{"compound": "Ga3 N1 P1 Sb1", "space_group": "P3m1", "method": "PET-OMAD-S (machine-learned potential)", "volume per atom [Å^3/atom]": 19}
{"compound": "high quartz (silicon dioxide)", "method": "PBEsol", "volume per atom [Å^3/atom]": 14, "experimental value": "volume = 13.23 Å³/atom (diffraction)"}
{"compound": "Cu6 Dy2 Mn1 Zn3", "space_group": "P2/m", "method": "PBE", "volume per atom [Å^3/atom]": 16}
{"compound": "fcc aluminum", "method": "PBEsol", "volume per atom [Å^3/atom]": 16, "experimental value": "volume = 16.60 Å³/atom (diffraction)"}
{"compound": "InGaAlN3", "space_group": "Cc", "method": "SevenNet-0+D3(BJ) (machine-learned potential)", "volume per atom [Å^3/atom]": 12}
{"compound": "alpha-germanium monotelluride", "space_group": "R3m", "system": "ε_biax = +0.75% in the (0001) plane", "method": "PBEsol", "volume per atom [Å^3/atom]": 26, "experimental value": "unstrained GeTe (Fm-3m): volume = 26.81 Å³/atom (diffraction)"}
{"compound": "InB3N4", "space_group": "Imm2", "system": "at 3 GPa", "method": "rVV10", "volume per atom [Å^3/atom]": 11}
{"compound": "Au1 Pd1 Sn2", "space_group": "P-31m", "method": "PBEsol", "volume per atom [Å^3/atom]": 21}
{"compound": "hcp zirconium", "system": "uniaxial strain ∥ [0001]: +1%", "method": "PBEsol", "volume per atom [Å^3/atom]": 22, "experimental value": "unstrained Zr (P63/mmc): volume = 23.28 Å³/atom (diffraction)"}
{"compound": "Ge1 Pd2 Pt2 Si3", "space_group": "Pm", "system": "pressure: 15 GPa", "method": "PET-OMat-S (machine-learned potential)", "volume per atom [Å^3/atom]": 14}
{"compound": "WN (tungsten mononitride)", "space_group": "P6_3mc", "system": "initialized in the P63mc phase", "method": "PBEsol", "volume per atom [Å^3/atom]": 10, "experimental value": "WN (P-6m2): volume = 10.23 Å³/atom (diffraction)"}
{"compound": "CuS (copper monosulfide)", "space_group": "P4_2/mmc", "method": "SevenNet-0 (machine-learned potential)", "volume per atom [Å^3/atom]": 18, "experimental value": "CuS (P63/mmc): volume = 17.04 Å³/atom (diffraction)"}
{"compound": "CdHg3S4", "space_group": "P3m1", "method": "Stillinger-Weber (force field)", "volume per atom [Å^3/atom]": 25}
{"compound": "Mo2FeB2 (molybdenum iron boride)", "space_group": "P4/mbm", "system": "uniaxial strain ∥ [100]: +2%", "method": "PBEsol", "volume per atom [Å^3/atom]": 10, "experimental value": "unstrained Mo2FeB2 (P4/mbm): volume = 10.60 Å³/atom (diffraction)"}
{"compound": "As2 La1 P1 Zn3", "space_group": "P-6m2", "method": "LDA", "volume per atom [Å^3/atom]": 27}
{"compound": "GaAl3N4", "space_group": "Pm", "system": "-1% biaxial strain in the (010) plane", "method": "PBEsol", "volume per atom [Å^3/atom]": 11}
{"compound": "M'-type lutetium tantalate", "method": "PBEsol", "volume per atom [Å^3/atom]": 12, "experimental value": "volume = 11.92 Å³/atom (diffraction)"}
{"compound": "Ta2H", "space_group": "C2/m", "method": "PBE", "volume per atom [Å^3/atom]": 13}
{"compound": "ordered Ga0.5Al0.5P", "space_group": "R3m", "system": "pressure: 3 GPa", "method": "PBEsol", "volume per atom [Å^3/atom]": 20}
{"compound": "ZnP4 (zinc tetraphosphide)", "space_group": "P4_12_12", "system": "uniaxial strain ∥ [100]: -1.2%", "method": "PBEsol", "volume per atom [Å^3/atom]": 18}
{"compound": "SnGe", "space_group": "I212121", "system": "-0.8% biaxial strain in the (001) plane", "method": "PBEsol", "volume per atom [Å^3/atom]": 28}
{"compound": "Cu1 Ta1", "space_group": "P4/nmm", "method": "PET-MAD-S 1.6 (machine-learned potential)", "volume per atom [Å^3/atom]": 15}
{"compound": "Ge1 Hf1 O8 Zr2", "space_group": "P-42m", "method": "PBE", "volume per atom [Å^3/atom]": 11}
{"compound": "wurtzite magnesium telluride", "system": "ε_biax = +1% in the (0001) plane", "method": "revPBE", "volume per atom [Å^3/atom]": 36, "experimental value": "unstrained MgTe (P63mc): volume = 32.42 Å³/atom (diffraction)"}
{"compound": "As1 Cd2 Rb1 S1", "space_group": "I-4m2", "method": "PET-MAD-S 1.6 (machine-learned potential)", "volume per atom [Å^3/atom]": 32}
{"compound": "Cu2 Mg1 Si1 Te4", "space_group": "I-4", "method": "PET-OMat-S (machine-learned potential)", "volume per atom [Å^3/atom]": 28}
{"compound": "B2 ruthenium monosilicide", "method": "PBEsol", "volume per atom [Å^3/atom]": 12}
{"compound": "Cd1 Cl6 Pb1 Rb2", "space_group": "P4/mmm", "system": "pressure: 4.5 GPa", "method": "PET-MAD-S 1.6 (machine-learned potential)", "volume per atom [Å^3/atom]": 29}
{"compound": "HfPtSe4", "space_group": "P2/m", "system": "-3.6% biaxial strain in the (100) plane", "method": "PBE+D3(BJ)", "volume per atom [Å^3/atom]": 22}
{"compound": "ordered Al0.75In0.25Sb", "space_group": "P-43m", "method": "LDA", "volume per atom [Å^3/atom]": 30}
{"compound": "ordered MgSe0.25Te0.75", "space_group": "P3m1", "method": "SCAN", "volume per atom [Å^3/atom]": 32}
{"compound": "Li1 Mg2", "space_group": "P6_3/mmc", "method": "LDA", "volume per atom [Å^3/atom]": 20}